compound & symmetry & system & experiment & method & remark & result \\
\hline
Cd$_2$HgZn$_3$O$_6$ & P3m1 & keeping the Mg$_2$HgZn$_3$O$_6$ lattice & - & CAM-B3LYP & - & calculated E$_g$ (direct) 3.256 eV \\
Au$_3$SeF$_2$ & Immm & - & - & DFT (PBEsol) & - & calculated bandgap energy 0.00 eV \\
Hf$_2$ZrIr$_6$Pt$_3$ & C2/m & - & - & DFT (r2SCAN) & - & average DOS within approximately ±0.4 eV of the Fermi level 0.472 states/eV per atom \\
Zr$_5$Li & P4/mmm & - & - & DFT (PBEsol) & - & enthalpy of formation 0.09 eV/atom \\
BaSrPt$_2$Ga$_2$ & P-3m1 & - & - & DFT (LDA) & doubtful: it relaxed to a cell whose proportions differ from the given one's by over 8% & average DOS within approximately ±0.2 eV of the Fermi level 0.494 states/eV per atom \\
MoPdSe$_4$ & P2$_1$/c & - & - & DFT (r2SCAN) & - & average DOS within approximately ±0.4 eV of the Fermi level 0.569 states/eV per atom; Hill shear modulus 53.91 GPa; E$_{Hill}$ 138.4 GPa; maximum zone-centre vibrational frequency of the computational cell 240.0 1/cm; VRH Poisson's ratio 0.284; longitudinal wave speed c$_L$ in a polycrystal 4.944 km s⁻¹ \\
TiZnAl & P-6m2 & - & - & DFT (PBEsol) & - & average DOS within approximately ±0.2 eV of the Fermi level 0.454 states/eV per atom; average Fermi velocity 3.515 10⁵ m/s; Hill shear modulus 87.71 GPa; E$_{Hill}$ 211.2 GPa; single-crystal elastic constant C11 235.5 GPa; single-crystal elastic constant C12 74.01 GPa \\
In3Al2Sb3As2 & R3m & at 1.5 GPa & - & HISS & doubtful & calculated bandgap energy 0.48 eV \\
SrPdCl$_6$ & R-3 & - & - & GLLB-SC & doubtful & orientationally averaged effective hole mass (harmonic average) 3.407 mₑ \\
Mg2SrS3 & P-3m1 & - & - & DFT (LDA) & without LO-TO splitting & highest phonon wavenumber at q = 0 (without LO–TO splitting) 360 1/cm \\
Li$_3$H$_3$As$_2$ & Pm & - & - & N12 & - & orientationally averaged effective hole mass (harmonic average) 0.582 mₑ \\
CsNaIn2Si2 & P4mm & - & - & HSEsol & - & average DOS within approximately ±0.2 eV of the Fermi level 0.121 states/eV per atom \\
CsRb$_3$Sb$_2$F$_{10}$ & Amm2 & - & - & DFT (PBEsol) & doubtful & orientationally averaged effective hole mass (harmonic average) 6.264 mₑ \\
Bi$_2$OS$_2$ & Ibam & +4.5% shear, axes [100] and [001] & unstrained Bi2OS2 (tetragonal layered, CeOBiS2 type, P4/nmm): band gap 0.99 eV (powder, diffuse reflectance) & hybrid DFT (HSE06) & - & calculated E$_g$ (direct) 2.313 eV \\
Sn$_5$SiGe$_2$ & Cm & - & - & DFT (r2SCAN) & - & average distance d$_{avg}$ from Si to the 4 nearest atoms 2.616 Å; average distance d$_{avg}$ from Sn to the 4 nearest atoms 2.730 Å \\
HfTiCu & I4mm & uniaxial strain ∥ [100]: +1.5% & - & DFT (r2SCAN) & - & lattice parameter c 10.73 Å; density 9.476 g/cm3; mean nearest-neighbour distance 2.728 Å; minimum first-shell distance around Ti 2.659 Å; distance from titanium to the furthest atom in its first coordination sphere 3.393 Å; mean transverse strain ε$_{trans}$ -0.490 % \\